r2SCAN run on CaZn2Cu3 (space group Cmmm), -3% uniaxial strain along [100] finished: volume = 15.5 Å³ per atom
PBEsol run on coesite (SiO2) finished: volume = 11.6 Å³ per atom; vs expt.: volume = 11.39 Å³/atom (diffraction)
GFN1-xTB (tight binding) run on Mo4SeS7 (space group Cm), +1.5% biaxial strain in the (001) plane (remark: doubtful: it relaxed to a cell whose proportions differ from the given one's by over 8%) finished: volume = 18.5 Å³ per atom
PBEsol run on β-CoGa finished: volume = 11.6 Å³ per atom; vs expt.: volume = 11.92 Å³/atom (diffraction)
PET-OMAD-S (machine-learned potential) run on Ca2GaSn (space group Amm2) finished: volume = 27.4 Å³ per atom
PBE run on Ga2AlPAs2 (space group I-4m2, #119), ε_biax = +3% in the (001) plane finished: volume = 23.4 Å³ per atom
MEAM (force field) run on Fe2Co3Ni3 (space group P-4m2, #115), ε_biax = -1.6% in the (001) plane finished: volume = 11.1 Å³ per atom
EAM (force field) run on Fe6PtNi (space group P4/mmm, #123) (remark: doubtful: it relaxed to a cell whose proportions differ from the given one's by over 8%) finished: volume = 11.5 Å³ per atom